Simulation summary

- Co4 Mo1 Nb1 Ti6 (I4/mmm, tetragonal): MACE-MPA-0 (machine-learned potential) formation energy from the elements -0.26 eV per atom
- ordered Ba2.5Sr2.5Mg (C2/m, monoclinic): TM density of states N(E) averaged over approximately EF ± 0.4 eV 1.465 states/eV per atom
- Ga1 Pd1 Sc1 (Pnma, orthorhombic): r2SCAN+SOC density of states N(E) averaged over approximately EF ± 0.4 eV 0.480 states/eV per atom
- Al1 In6 P1 Sb6 (P1, triclinic), neutral missing In atom (v_In) (site 2 of 6), calculated in a cell of 28 atoms: r2SCAN theoretical widest band gap in the vicinity of the Fermi level 0.371 eV, theoretical energy gap between occupied and unoccupied states 0.000 eV
- Pb4 Se1 Sn2 Te5 (P3m1, trigonal): HSE06 theoretical widest band gap in the vicinity of the Fermi level 0.813 eV, theoretical energy gap between occupied and unoccupied states 0.813 eV
- Sr2SnO4 (Pbam), neutral Sr vacancy, 28-atom cell: HISS theoretical widest band gap in the vicinity of the Fermi level 2.655 eV, theoretical energy gap between occupied and unoccupied states 1.379 eV, net magnetic moment of the simulation cell (spin only) 2 μ_B, largest local magnetic moment (spin contribution) 0.660 μ_B [expt.: undoped Sr2SnO4 (Cmce): optical gap 4.6 eV (roughly, at an unstated temperature, by optical absorption)]
- S1 Se7 Ta2 W2 (P3m1, trigonal), neutral missing W atom (v_W) (next to 6 Se), calculated in a cell of 48 atoms: r2SCAN+D3(BJ) mean outward displacement of first-shell atoms from the defect site 0.026 Å, maximum host-atom displacement 0.100 Å
- Zr3TiRh4 (P4/mmm): r2SCAN+SOC density of states N(E) averaged over approximately EF ± 0.4 eV 0.994 states/eV per atom
- Al1 Cr1 N2 Ti4(11-20) surface (P-6m2, hexagonal), 5.9 Å thin film: LDA (remark: doubtful) WF 2.95 eV
- Pt2 Se2 Y7(010) surface (Imm2, orthorhombic), 7.5 Å thin film: optB88-vdW theoretical VBM–CBM gap 0.00 eV
- Al2 Cu1 Ni3 (P4/mmm, tetragonal): r2SCAN theoretical VBM–CBM gap 0.00 eV
- ZnBr2 (zinc(II) bromide), neutral missing Zn atom (v_Zn) in a sheet, calculated in a cell of 36 atoms: r2SCAN VBM depth below vacuum 6.74 eV
- Mo2 Si5 Ti4 (C2/c, monoclinic), substitutional As impurity at the Si site (As_Si) (next to 4 Mo, 2 Si and 4 Ti), 1/20 substitution: r2SCAN lattice parameter a 9.219 Å, cell parameter along the b axis 16.48 Å, c 5.030 Å, avg. dopant–NN distance (10 neighbors) 2.688 Å, per-atom volume change ΔV/V0 0.380 %
- Al5 Ni1 Sc3 (P31m, trigonal), neutral missing Al atom (v_Al) (9-fold site), calculated in a cell of 27 atoms: PBEsol density of states N(E) averaged over approximately EF ± 0.4 eV 0.471 states/eV per atom
- Mo1 Nb4, thin film exposing the (110) face, around 10 Å thick, {310} surface in the parent cubic setting, substitutional W on the outermost Nb sites: HSE06 density of states N(E) averaged over approximately EF ± 0.2 eV 0.786 states/eV per atom
- Ti3Ta2C4 (C2/m), (001) surface, 6.5 Å film: HSE06 (remark: doubtful: it includes the strain energy of another functional's geometry) surface energy σ 2.85 J/m^2
- Sr1 Zn1, thin film exposing the (001) face, about 12 Å thick, with cadmium in place of the outermost zinc: HSE06 WF 2.85 eV
- Ag1 Au9 In2 (P4/mmm, tetragonal), substitutional Co impurity at the Au site (Co_Au) (site 2 of 4), 1/18 substitution: r2SCAN substitution energy E_sub 0.61 eV
- Cr2 V1(010) surface (Cmcm, orthorhombic), 12.2 Å thin film: r2SCAN theoretical VBM–CBM gap 0.00 eV
- Ag1 Bi1 Ni5 Pd1 (Amm2, orthorhombic): r2SCAN density of states N(E) averaged over approximately EF ± 0.4 eV 0.893 states/eV per atom, spin polarisation in the vicinity of the Fermi level -51.89 %, G_Hill 51.73 GPa, Hill-averaged Young's modulus 139.6 GPa, largest local magnetic moment (spin contribution) 0.487 μ_B, Pd6AgBi–Ni6AgBi mixing energy (P4/mmm endmembers as reference) 24.25 meV/atom
- Cu1 Ga1 Mn1, thin film exposing the (11-20) face, about 8 Å thick, with lithium in place of the outermost copper: PBEsol total magnetic moment per atom 1.02 μ_B/atom
- Co1 Ge1 Mn6 (C2/m, monoclinic): PBEsol density of states N(E) averaged over approximately EF ± 0.4 eV 1.275 states/eV per atom, spin polarisation in the vicinity of the Fermi level 36.72 %, largest local magnetic moment (spin contribution) 1.998 μ_B
- Al2 Pd1 Ti3, thin film exposing the (100) face, ~10 Å thick ({110} of the parent tetragonal lattice), outermost Al replaced by In: r2SCAN (remark: doubtful) WF 4.18 eV
- RuPt12Pd3 (P4/mmm), neutral C interstitial, 32-atom cell, from the pure elements: r2SCAN+D3(BJ)-ATM (remark: doubtful) formation enthalpy 1.82 eV
- Cd2 S1 Te3 Zn2 (Cm, monoclinic): PBEsol (remark: doubtful: the gap is so narrow that the bands may be inverted) hole effective mass (harmonic mean over directions) 0.181 m₀
- N1 Zn1 Zr2(100) surface (Cmcm, orthorhombic), 6.5 Å thin film: HSE06 (remark: doubtful: the cells may differ in a second way, such as a distortion that only some of them made, so their differences needn't come from the stated change) WF 3.37 eV
- Al3 Cu1 Ge2 Mg3(10-10) surface (P-62m, hexagonal), 5.8 Å thin film: r2SCAN density of states N(E) averaged over approximately EF ± 0.2 eV 0.548 states/eV per atom
- Ga1 Rh6 V1 (P4/mmm, tetragonal), substitutional Ni impurity at the Rh site (Ni_Rh) (next to 8 Rh and 4 V), 1/24 substitution: AM05 density of states N(E) averaged over approximately EF ± 0.4 eV 0.932 states/eV per atom
- double perovskite strontium aluminum tantalate (Fm-3m, cubic), bismuth dopant on an aluminum site, 1 in 4: vdW-DF3-opt2 (remark: doubtful: it includes the strain energy of another functional's geometry) substitution energy E_sub 8.05 eV
- Ba1 I6 In2 Sr1 (R3, rhombohedral): LDA hole effective mass (harmonic mean over directions) 0.714 m₀
- ordered Mg0.2Zn0.8Se (I-4, tetragonal): r2SCAN average electron effective mass 0.15 m₀
- Al6 Rh5 Ru1 (Immm, orthorhombic), substitutional Ga impurity at the Al site (Ga_Al) (next to 6 Rh and 2 Ru), 1/12 substitution: PBEsol density of states N(E) averaged over approximately EF ± 0.4 eV 0.180 states/eV per atom